Simulation summary

Crystal & Space group & Case & Functional & Remark & Calculated smallest direct gap [eV] & observed \\
\hline
ScGe2SbTe5 & P3m1 & at 6 GPa & DFT-HSE06 & doubtful: the step to a band edge, which was taken from another method's bands, may not hold here & 0.247 & - \\
Ti$_{2}$ZrHf$_{2}$S$_{10}$ & - & nanosheet, in-plane uniaxial ε = +1%, ⊥ shortest lattice translation & DFT-HSE06 & - & 1.864 & - \\
La$_{3}$Si$_{2}$N$_{3}$O$_{4}$ & #71 & (001) plane strained biaxially by +0.75% & DFT-PBE & - & 1.557 & - \\
Ba$_{3}$Ga$_{3}$Si$_{2}$VO$_{14}$ & #150 & - & DFT-PBE & - & 2.000 & - \\
hexagonal K6ZnTe4 & P6_3mc & - & DFT (LDA) & - & 1.431 & - \\
scheelite-type WPbO$_{4}$ & #88 & under 6 GPa & r2SCAN+rVV10 & - & 3.340 & WPbO4 (I41/a) at ambient pressure: band gap = 4.7 eV (thermoluminescence and photocurrent) \\
ordered Ge$_{0.4}$Si$_{0.6}$ & #160 & (0001) plane strained biaxially by +2.4% & rev-vdW-DF2 & - & 0.377 & - \\
B$_{2}$NP & #156 & uniaxially strained by +1% along [1$\bar{1}$00] & GW (G₀W₀@PBE) & - & 1.772 & - \\
BAl2N3 & P3m1 & - & HSE06@PBE & - & 5.435 & - \\
NbBi$_{2}$NaO$_{6}$ & #99 & - & HSE06@PBE & - & 2.997 & - \\
rutile GeO2 & P42/mnm & at 12 GPa & HSE06@PBE & - & 4.075 & GeO2 (rutile, P42/mnm) at ambient pressure: band gap = 4.68 eV \\
tetragonal HfO$_{2}$ & - & - & DFT-HSE06 & - & 6.396 & HfO2 (monoclinic, P21/c): smallest direct gap = 5.61 eV (powder, 300 K, diffuse reflectance) \\
matlockite (PbFCl) & - & - & DFT (LDA) & - & 3.195 & band gap = 5.2 eV (single crystal, reflection spectroscopy) \\
ordered Sn$_{0.1}$Ge$_{0.9}$ & #44 & (100) plane strained biaxially by -2% & DFT-r2SCAN & doubtful: the gap is so narrow that the bands may be crossed or inverted & 0.188 & Sn0.1Ge0.9 (alloy, Fd-3m): smallest direct gap = 0.53 eV (film, 59 nm, 82 K, photovoltage spectroscopy) \\
In2GaAlO6 & No. 187 & at 2 GPa & GW (G₀W₀@PBEsol) & - & 4.209 & - \\
anatase TiO2 & I41/amd & +3% biaxial strain in the (001) plane & r2SCAN0 & - & 4.890 & unstrained TiO2 (anatase, I41/amd): smallest direct gap = 3.5 eV \\